Computed values

Within MACE-MPA-0 (machine-learned potential), intermetallic HfIn₆ (#225) (remark: without LO-TO splitting) is found to have a maximum zone-center phonon frequency (no LO-TO splitting) of 155 cm⁻¹.

In the lab, Cs2ZrBr6 (Fm-3m) shows an optical gap of 3.76 eV (nanostructure, UV-visible absorption onset). Within LDA, vacancy-ordered double perovskite Cs2ZrBr6 (Fm-3m) is found to have a calculated bandgap of 2.66 eV.